1. ordered Ta₀.₆Nb₀.₄ (C2/m, No. 12), (001)-oriented surface, 10.3 Å thick layer: DFT (PBE) workfunction 3.69 eV
2. Ge2 Hf1 Pt1 (Pmn2₁, No. 31), (100)-oriented surface, 7.7 Å thick layer: DFT (PBE) workfunction 4.35 eV
3. Hf1 N1 (P6₃/mmc, No. 194), (10-10)-oriented surface, 5.4 Å thick layer: RPBE workfunction 3.67 eV [measured: Hf1 N1 (Fm-3m): work function 3.7 eV]
4. ordered W₀.₂₅Mo₀.₇₅ (C2/m, No. 12), (100)-oriented surface, 13.3 Å thick layer: DFT (PBEsol) workfunction 4.71 eV
5. Co1 Cu1 Ni1 (I4mm, No. 107), (100)-oriented surface, 4.9 Å thick layer: DFT (r2SCAN) workfunction 4.35 eV
6. Ni2 V1, (001) thin film, approx. thickness 8 Å, Ag instead of the outermost Ni: DFT (PBE) workfunction 4.38 eV
7. Ag1 Au1 Sn2 (P-3m1, No. 164), (10-10)-oriented surface, 3.7 Å thick layer: DFT-LDA workfunction 4.57 eV
8. Ru3Ga (I4/mmm), (100) surface, 5.6 Å film: DFT-LDA workfunction 5.13 eV
9. Fe1 Te2, (010) thin film, approx. thickness 9 Å, S instead of the outermost Te: DFT (PBE) workfunction 4.92 eV
10. Te (Pm-3m, No. 221), (001)-oriented surface, 12.8 Å thick layer: DFT (PBE) workfunction 4.72 eV [measured: Te (P3121): work function 4.7 eV (contact potential)]
11. Co1 Fe1 (Cmme, No. 67), (010)-oriented surface, 7.9 Å thick layer: WC workfunction 4.69 eV
12. rock-salt LuSe (Fm-3m, No. 225), (110)-oriented surface, 7.8 Å thick layer: DFT (PBEsol) workfunction 3.32 eV
13. ZrRuN2 (R-3m), (11-20) surface, 5.0 Å film: DFT (PBEsol) workfunction 3.92 eV
14. InGaTe2 (R-3m), (11-20) surface, 8.3 Å film: PW91 workfunction 4.57 eV
15. MgIn2Sb (Cm), (010) surface, 8.2 Å film: DFT (PBEsol) workfunction 3.97 eV
16. Ag1 Cu2 Pt1 (Pmm2, No. 25), (110)-oriented surface, 8.8 Å thick layer: DFT (r2SCAN) workfunction 4.87 eV
17. ordered Ta₀.₅Nb₀.₅N, (010) thin film, approximately 12 Å thick, indexed in the ordered unit cell, with P on the outermost N sites: DFT-LDA workfunction 5.12 eV
18. Mo (Im-3m), (110) surface, 4.4 Å film: DFT-LDA workfunction 4.66 eV [measured: work function 4.95 eV ((110) face)]
19. Zn (Fm-3m, No. 225), (001)-oriented surface, 9.6 Å thick layer: DFT (PBEsol) workfunction 4.54 eV [measured: Zn (P63/mmc): work function 4.31 eV (293 K, photoelectric threshold)]
20. B33 HfNi (Cmcm, No. 63), (001)-oriented surface, 4.1 Å thick layer: DFT (PBE) workfunction 4.05 eV
21. Au1 Cu1 Sn2 (P-3m1, No. 164), (10-10)-oriented surface, 7.3 Å thick layer: DFT (PBEsol) workfunction 4.25 eV
22. Cd1 Pt1 Sb3 (I4mm, No. 107), two-dimensional crystal, 2 layers thick: DFT (r2SCAN) (remark: doubtful) workfunction 4.53 eV
23. Bi1 In1 (P6₃/mmc, No. 194), (10-10)-oriented surface, 10.8 Å thick layer: PBE+D3(BJ) workfunction 4.25 eV
24. WMoGe2Si2 (Cm), (010) surface, 9.8 Å film: DFT (r2SCAN) workfunction 4.84 eV